Calculated properties

Experimentally, CdS (P63mc) has a bulk modulus of 60.7 GPa. Stillinger-Weber (force field) gives zinc blende cadmium sulfide a compression modulus of 61 GPa.

PET-MAD-S 1.6 (machine-learned potential) predicts that ZrWTi2C4 (I-4m2) has a compression modulus of 247 GPa.